Crystal & Symmetry & Case & Functional & Remark & Result & measured \\
\hline
Hf3Ta2WN6 & P3m1 & under uniaxial strain of +3% in the [11-20] direction, other dimensions fixed & WC & - & density of states within about 0.4 eV of the Fermi level 0.345 states/eV per atom & - \\
LaAuAg & I4mm & - & MACE-MPA-0 (machine-learned potential) & - & shear modulus (Hill average) 10.06 GPa; Young's modulus (Hill average) 28.65 GPa; elastic constant C11 76.30 GPa; elastic constant C12 42.36 GPa; elastic constant C13 56.00 GPa; elastic constant C33 123.8 GPa & - \\
NaTaF3 & Imma & - & N12 & doubtful: the cells may be in different spin or electronic states, so their differences needn't come from the stated change & formation energy -1.95 eV per atom & - \\
C10H2I2O2S2 & P21/c & at 3 GPa & r2SCAN+D3(BJ) & - & longest distance from O to its first shell of neighbours 1.227 Å; change in volume -14.40 % & - \\
AgInZnGeTe4 & I-4 & - & r²SCAN & - & density 5.381 g/cm³; mean distance to the nearest neighbour 2.726 Å; lattice constant a 6.534 Å; lattice constant c 12.59 Å; mean distance from the In site to its 4 nearest neighbours 2.819 Å & - \\
LaCoGe3 & I4mm & - & SevenNet-l3i5 (machine-learned potential) & - & formation energy -0.64 eV per atom & - \\
Pt2Fe5Pd3 & P2/m & - & TM & - & volume 13.4 Å³ per atom & - \\
KLaZrSnO6 & P-42c & - & r²SCAN & - & energy relative to the I-4 order 8.274 meV/atom & - \\
L21 MnCo2Si & - & - & PBEsol & - & volume 10.7 Å³ per atom & volume = 11.09 Å³/atom (diffraction) \\
ScMo2AlIn3 & Cmmm & Cmmm ordering, 25% unlike pairs & r²SCAN & - & formation energy -0.09 eV per atom & - \\
CeBr3 & P63/m & - & MS0 & doubtful & hole mass (harmonic mean over directions) 9.304 m_e & - \\
ZrAg5 & P4/mmm & - & TM & - & reflectance at 589 nm 74.03 %; refractive index at 589 nm 1.309; extinction coefficient at 589 nm 3.851; refractive index at 193 nm 1.036; extinction coefficient at 193 nm 1.453 & - \\
Na2Bi2O2SSe & Cmm2 & ordered, space group Cmm2 & r²SCAN & - & density 6.575 g/cm³; mean distance to the nearest neighbour 2.533 Å; lattice constant a 5.717 Å; lattice constant b 17.14 Å; lattice constant c 9.387 Å & - \\
Na2OsCl6 & R-3 & - & PBEsol+SOC & - & net magnetic moment 0.16 μB per atom & - \\
lanthanum orthotantalate (LaTaO4) & I41/a & pressurized to 10 GPa & PET-OMat-S (machine-learned potential) & - & volume 13.3 Å³ per atom & LaTaO4 (Cmc21) at ambient pressure: volume = 13.63 Å³/atom (diffraction) \\
AgCrF5 & Immm & spins ferromagnetic & OFR2 & - & spin polarisation near the Fermi level 76.46 %; largest spin moment on one atom 2.075 μB & - \\
SrAl2ZrO6 & R32 & - & r²SCAN & - & volume 10.2 Å³ per atom & - \\
CH4N2Te & Pnma & - & HSE06+BSE & - & binding energy of the lowest direct exciton 1.168 eV; energy of the lowest bright exciton 2.578 eV & - \\
tricalcium dinitride (Ca3N2) & P63/mmc & - & PET-OMat-S+D3(BJ) (machine-learned potential) & - & volume 18.7 Å³ per atom & - \\
MgY2HfO6 & R-3 & - & HSE06 & - & computed smallest direct gap 6.254 eV; hole mass (harmonic mean over directions) 1.361 m_e & - \\
C6H5FN2S2 & P21/c & - & LDA & doubtful & mean electron effective mass 2.69 electron masses & - \\
NaInAs & C2/m & - & MACE-MPA-0 (machine-learned potential) & - & volume 28.0 Å³ per atom & - \\
MnCu4ZnAlGa & P4/mmm & on the lattice of MnCu4ZnInGa & r²SCAN & - & net magnetic moment 0.48 μB per atom & - \\
MgMn4S3Se2 & R3m & - & LDA & not the ground state; doubtful: it includes the strain energy of another functional's geometry & formation energy -0.34 eV per atom & - \\
HfTi2Cr2N5 & R3m & R3m ordering, 30% unlike pairs & PBEsol & not the ground state & net magnetic moment 0.41 μB per atom & - \\
LaYAg3Zn & Cm & +2% (100) biaxial strain & r²SCAN & - & longest distance from Zn to its first shell of neighbours 2.867 Å; strain normal to the (100) plane -2.292 % & - \\
digallium tetrabromide (GaBr2) & Cm & - & LDA & - & mean electron effective mass 0.75 electron masses & - \\
HfTi2Te6 & P-31m & +2.4% biaxial strain in (0001), no Poisson relaxation & HSE06+D3(BJ) & - & computed band gap 0.00 eV & - \\
Na2TaVS4 & P-6 & - & MS0 & - & formation energy -1.19 eV per atom & - \\
GaAl3SbPAs2 & Imm2 & Imm2 ordering, 100% unlike pairs & PET-MAD-S 1.6+D3(BJ) (machine-learned potential) & - & bulk modulus 66 GPa & - \\
Al3NiPt & P3m1 & - & PET-OMat-S (machine-learned potential) & without LO-TO splitting & highest zone-center phonon frequency 370 cm⁻¹ & - \\
Ag5Co2S4Br & Imm2 & - & PBEsol & - & volume 17.9 Å³ per atom & - \\